Calculated properties

| Compound | Symmetry | Case | measured | Functional | Remark | Result |
|---|---|---|---|---|---|---|
| KCoAs$_{3}$O$_{9}$ | Cc | - | - | DFT (r2SCAN) | - | maximum spin magnetic moment on a single atom 2.720 μ_B |
| HfTi3Si4 | Pmmm | - | - | PET-MAD-S 1.6 (machine-learned potential) | - | formation energy -0.50 eV/atom |
| ScZnInO$_{4}$ | R3m | - | - | PBE+U | - | computed minimum direct band gap 2.232 eV |
| ZnAl2Se4 | - | sheet | - | MACE-MPA-0 (machine-learned potential) | without LO-TO splitting | highest-frequency Γ mode without LO–TO splitting 430 cm-1 |
| monoclinic lithium zirconate | C2/c | biaxial ε$_{∥}$ = +3%, (001) plane | Li2ZrO3 (C2/c): a = 5.422, b = 9.022, c = 5.419 Å (neutron powder diffraction, on the paper's own axes); unstrained Li2ZrO3 (C2/c): density = 4150 kg/m³ (298 K, theoretical density) | DFT-PBE | - | cell parameter a 5.610 Å; b-axis length 9.349 Å; cell parameter along the c axis 5.449 Å; crystallographic density D$_{x}$ 3.904 g/cm3; mean NN distance 2.092 Å; shortest bond length from Li to its first coordination sphere 2.060 Å |
| B2 cobalt aluminide | Pm$\bar{3}$m | - | - | EAM (force field) | without LO-TO splitting | highest-frequency Γ mode without LO–TO splitting 293 cm-1 |
| Li2Ga2SSe3 | P3m1 | - | - | PET-OMat-S (machine-learned potential) | doubtful: it includes the strain energy of another functional's geometry | formation energy -0.54 eV/atom |
| Ga$_{2}$AlAs$_{3}$ | Cm | - | - | PBE0@PBE | - | computed minimum direct band gap 1.979 eV |